DFT results

When A15 V3Ga (Pm-3n) (spins ferromagnetic) is calculated with PBEsol, the length of lattice vector a is 4.724 Å, the volumetric mass density is 7.010 g cm⁻³ and the avg. NN distance rNN is 2.432 Å. In the lab, V3Ga (A15, Pm-3n) shows a = 4.817 Å. In the lab, V3Ga (Pm-3n) shows a density of 6.64 g/cm³ (x-ray lattice parameters).
When orthorhombic distrontium silicide is calculated with r²SCAN, the length of lattice vector a is 8.132 Å, the cell parameter along the b axis is 5.147 Å, the c-axis length is 9.581 Å, the volumetric mass density is 3.367 g cm⁻³ and the avg. NN distance rNN is 3.204 Å. In the lab, it shows a = 8.11, b = 5.15, c = 9.54 Å (diffraction, on the paper's own axes).
We ran r²SCAN on stannite SnCdCu2Te4 (uniaxial strain ∥ [110]: +3%) and found that its length of lattice vector a is 6.352 Å, its c-axis length is 12.14 Å, its volumetric mass density is 5.890 g cm⁻³, its avg. NN distance rNN is 2.653 Å, its shortest bond length from Te to its first coordination sphere is 2.588 Å and its longest Te–neighbour distance in the first coordination sphere is 2.865 Å. In experiments on unstrained SnCdCu2Te4 (tetragonal, I-42m), a = 6.196 Å and the density is 6.1318 g/cm³ (calculated from lattice parameters, X-ray diffraction).
When Cd4SnSe4Te (R3m) (+0.8% (0001) biaxial strain) is calculated with r²SCAN, the length of lattice vector a is 4.152 Å, the c-axis length is 50.13 Å, the volumetric mass density is 6.736 g cm⁻³, the avg. NN distance rNN is 2.890 Å, the shortest bond length from Se to its first coordination sphere is 2.837 Å and the longest Se–neighbour distance in the first coordination sphere is 2.974 Å.
We ran r²SCAN on Tl2BeGeTe4 (Fmm2) and found that its length of lattice vector a is 12.04 Å, its cell parameter along the b axis is 12.12 Å, its c-axis length is 19.96 Å, its volumetric mass density is 6.851 g cm⁻³ and its avg. NN distance rNN is 2.725 Å.
When Y2SbTe (R-3m) is calculated with r²SCAN, the length of lattice vector a is 4.378 Å, the c-axis length is 21.50 Å, the volumetric mass density is 5.964 g cm⁻³ and the avg. NN distance rNN is 3.073 Å.
When Bi3SbSeTe5 (R3m) is calculated with HSE06+D3, the length of lattice vector a is 4.305 Å, the c-axis length is 61.56 Å, the volumetric mass density is 7.390 g cm⁻³, the avg. NN distance rNN is 3.022 Å, the shortest bond length from Sb to its first coordination sphere is 2.989 Å and the longest Sb–neighbour distance in the first coordination sphere is 3.142 Å.
We ran r²SCAN on B2 VRu (Pm-3m) and found that its length of lattice vector a is 2.990 Å, its volumetric mass density is 9.441 g cm⁻³ and its avg. NN distance rNN is 2.590 Å. Experimentally, it has a = 2.99 Å (diffraction).
When ZnCd5S5Te (P3m1) is calculated with PBEsol, the length of lattice vector a is 4.133 Å, the c-axis length is 20.50 Å, the volumetric mass density is 5.013 g cm⁻³ and the avg. NN distance rNN is 2.499 Å.
When FeMgLiO3 (Imm2) is calculated with r²SCAN, the length of lattice vector a is 2.955 Å, the cell parameter along the b axis is 4.076 Å, the c-axis length is 8.922 Å, the volumetric mass density is 4.176 g cm⁻³ and the avg. NN distance rNN is 2.035 Å.
When ordered Al0.5Ga1.5O3 (R3) is calculated with r²SCAN, the length of lattice vector a is 4.938 Å, the c-axis length is 13.35 Å, the volumetric mass density is 5.871 g cm⁻³, the avg. NN distance rNN is 1.905 Å, the shortest bond length from Al to its first coordination sphere is 1.876 Å and the longest Al–neighbour distance in the first coordination sphere is 1.965 Å.
We ran r²SCAN on BiSr3O6 (R-3) (uniaxial strain ∥ [0001]: +0.5%) and found that its length of lattice vector a is 6.216 Å, its c-axis length is 14.88 Å, its volumetric mass density is 5.683 g cm⁻³, its avg. NN distance rNN is 2.216 Å, its shortest bond length from Bi to its first coordination sphere is 2.103 Å and its longest Bi–neighbour distance in the first coordination sphere is 2.103 Å.
When germanium tetrabromide (I-42m) (P = 4.5 GPa) is calculated with HSE06+D3, the length of lattice vector a is 5.165 Å, the c-axis length is 10.22 Å, the volumetric mass density is 4.777 g cm⁻³, the avg. NN distance rNN is 2.259 Å, the shortest bond length from Br to its first coordination sphere is 2.259 Å and the longest Br–neighbour distance in the first coordination sphere is 2.259 Å.
When Y4GeBiSe2 (Imma) (-3% biaxial strain in the (001) plane) is calculated with r²SCAN, the length of lattice vector a is 8.157 Å, the cell parameter along the b axis is 8.188 Å, the c-axis length is 12.05 Å, the volumetric mass density is 6.563 g cm⁻³, the avg. NN distance rNN is 2.865 Å and the shortest bond length from Y to its first coordination sphere is 2.830 Å.
When Sn6CuLa2 (Amm2) (+2% (001) biaxial strain) is calculated with r²SCAN, the length of lattice vector a is 4.642 Å, the cell parameter along the b axis is 4.585 Å, the c-axis length is 23.57 Å, the volumetric mass density is 6.977 g cm⁻³, the avg. NN distance rNN is 2.862 Å and the shortest bond length from Cu to its first coordination sphere is 2.517 Å.
When TbNaCs2Cl6 (Fm-3m) is calculated with PBEsol, the length of lattice vector a is 10.68 Å, the volumetric mass density is 3.604 g cm⁻³ and the avg. NN distance rNN is 2.859 Å. Experimentally, it has a = 10.767 Å (elpasolite (cubic K2NaAlF6 type), powder X-ray diffraction).
When Cu2MgSiSe4 (Pmn21) is calculated with r²SCAN, the length of lattice vector a is 7.949 Å, the cell parameter along the b axis is 6.783 Å, the c-axis length is 6.514 Å, the volumetric mass density is 4.685 g cm⁻³, the avg. NN distance rNN is 2.356 Å and the shortest bond length from Si to its first coordination sphere is 2.294 Å. Experimentally, it has a = 7.953, b = 6.797, c = 6.507 Å (293 K, diffraction, on the paper's own axes) and a density of 4.676 g/cm³ (orthorhombic, single crystal, calculated from X-ray cell).
We ran HSE06 on Cu6TaVTe8 (P-4m2) (+1% biaxial strain in the (110) plane) and found that its length of lattice vector a is 8.494 Å, its c-axis length is 6.048 Å, its volumetric mass density is 6.218 g cm⁻³, its avg. NN distance rNN is 2.580 Å, its shortest bond length from Ta to its first coordination sphere is 2.638 Å and its longest Ta–neighbour distance in the first coordination sphere is 3.024 Å.
We ran HSE06 on ordered PbS0.25Te0.75 (P4/mmm) and found that its length of lattice vector a is 4.525 Å, its c-axis length is 12.78 Å, its volumetric mass density is 7.891 g cm⁻³, its avg. NN distance rNN is 3.116 Å, its shortest bond length from Te to its first coordination sphere is 3.172 Å and its longest Te–neighbour distance in the first coordination sphere is 3.386 Å.
When L12 Pd3Ti (Pm-3m) (-2.4% (111) biaxial strain) is calculated with r²SCAN, the length of lattice vector a is 3.853 Å, the volumetric mass density is 10.67 g cm⁻³, the avg. NN distance rNN is 2.687 Å, the shortest bond length from Pd to its first coordination sphere is 2.687 Å, the longest Pd–neighbour distance in the first coordination sphere is 2.761 Å and the strain component in the direction normal to (111) is 1.644 %. In experiments on unstrained Pd3Ti (Pm-3m), a = 3.82 Å (diffraction).
When ordered SnS1.5Se0.5 (C2/m) (-1% (001) biaxial strain) is calculated with r2SCAN+D3(BJ), the length of lattice vector a is 15.98 Å, the cell parameter along the b axis is 3.667 Å, the c-axis length is 12.46 Å, the volumetric mass density is 4.780 g cm⁻³, the avg. NN distance rNN is 2.576 Å and the shortest bond length from Sn to its first coordination sphere is 2.549 Å.
We ran r²SCAN on Al8Ni2Rh4PtIr (Imm2) (uniaxial strain ∥ [001]: -1.5%) and found that its length of lattice vector a is 5.876 Å, its cell parameter along the b axis is 8.472 Å, its c-axis length is 8.374 Å, its volumetric mass density is 9.019 g cm⁻³, its avg. NN distance rNN is 2.541 Å and its shortest bond length from Ir to its first coordination sphere is 2.523 Å.
We ran PBEsol on Co3Cr (I4/mmm) (-1% (001) biaxial strain) (remark: doubtful) and found that its length of lattice vector a is 3.413 Å, its c-axis length is 6.954 Å, its volumetric mass density is 9.383 g cm⁻³, its avg. NN distance rNN is 2.413 Å, its shortest bond length from Cr to its first coordination sphere is 2.413 Å and its longest Cr–neighbour distance in the first coordination sphere is 2.436 Å.
We ran PBEsol on sodium tantalate (Pnma) (P = 3 GPa) and found that its length of lattice vector a is 5.110 Å, its cell parameter along the b axis is 10.38 Å, its c-axis length is 4.659 Å, its volumetric mass density is 6.768 g cm⁻³ and its avg. NN distance rNN is 1.991 Å. As measured, NaTaO3 (Pnma) at ambient pressure has a density of 7.127 g/cm³ (single crystal). As measured, NaTaO3 (perovskite, slightly distorted cubic, Pnma) has a = 3.88 Å (298 K, pseudocubic cell, on the paper's own axes).
When Zr2Pt2Se5Te3 (P3m1) is calculated with r2SCAN+D3(BJ), the length of lattice vector a is 3.857 Å, the c-axis length is 23.25 Å, the volumetric mass density is 7.485 g cm⁻³, the avg. NN distance rNN is 2.660 Å, the shortest bond length from Pt to its first coordination sphere is 2.564 Å and the longest Pt–neighbour distance in the first coordination sphere is 2.642 Å.
When C5FeO5 (C2/c) is calculated with HSE06+D3, the length of lattice vector a is 11.73 Å, the cell parameter along the b axis is 6.744 Å, the c-axis length is 9.305 Å, the volumetric mass density is 1.860 g cm⁻³, the avg. NN distance rNN is 1.202 Å and the angle β between the conventional lattice vectors a and c is 108.1 °. In the lab, it shows a = 11.71, b = 6.8, c = 9.28 Å (X-ray diffraction, on the paper's own axes).
When Ti5Ga2N3 (R-3m) (at 6 GPa) is calculated with r²SCAN, the length of lattice vector a is 2.969 Å, the c-axis length is 46.68 Å, the volumetric mass density is 5.882 g cm⁻³, the avg. NN distance rNN is 2.200 Å, the shortest bond length from Ga to its first coordination sphere is 2.724 Å and the longest Ga–neighbour distance in the first coordination sphere is 2.969 Å.
When Rh2SrSiGe (I4mm) is calculated with PBEsol, the length of lattice vector a is 4.130 Å, the c-axis length is 10.54 Å, the volumetric mass density is 7.285 g cm⁻³ and the avg. NN distance rNN is 2.552 Å.
When orthorhombic lead(II) oxide is calculated with r2SCAN+rVV10, the length of lattice vector a is 5.918 Å, the cell parameter along the b axis is 5.501 Å, the c-axis length is 4.721 Å, the volumetric mass density is 9.646 g cm⁻³, the avg. NN distance rNN is 2.234 Å and the shortest bond length from O to its first coordination sphere is 2.234 Å. In experiments on it, a = 5.891, b = 5.489, c = 4.775 Å (diffraction, on the paper's own axes) and the density is 9.71 g/cm³ (orthorhombic).
We ran r2SCAN+D3(BJ) on C12H12Br2Cl2AuN2 (P-1) and found that its length of lattice vector a is 6.301 Å, its cell parameter along the b axis is 7.234 Å, its c-axis length is 9.597 Å, its volumetric mass density is 2.669 g cm⁻³, its avg. NN distance rNN is 1.312 Å and its shortest bond length from Cl to its first coordination sphere is 1.721 Å.
When Mo4S6TeSe (P1) is calculated with r2SCAN+D3(BJ), the length of lattice vector a is 6.449 Å, the cell parameter along the b axis is 6.449 Å, the c-axis length is 6.643 Å, the volumetric mass density is 5.645 g cm⁻³ and the avg. NN distance rNN is 2.434 Å.
We ran HSE06 on CsInMo2O8 (P-3m1) and found that its length of lattice vector a is 5.878 Å, its c-axis length is 8.288 Å, its volumetric mass density is 3.800 g cm⁻³, its avg. NN distance rNN is 1.910 Å, its shortest bond length from Cs to its first coordination sphere is 3.339 Å and its longest Cs–neighbour distance in the first coordination sphere is 3.448 Å.